Simulation summary

[r²SCAN] GaN: GaN with 3 Be and 2 H added, and 3 Ga removed, in charge state −1, structure 667df3: total energy change from the initial state = -0.44 eV
[HSE06] ScInSe2 (R-3m): computed VBM–CBM gap = 0.54 eV
[r²SCAN] trigonal yttrium oxyfluoride: average volume per atom = 13.1 A^3/atom [experiment: volume = 13.10 Å³/atom (diffraction)]
[VASP (mBJ)] 0.8-micrometre layer of Al2AsSb containing 1 × 10¹⁵ dopant atoms per cubic centimetre (remark: an upper limit): tunneling current density at breakdown (log10) = -20 A/cm²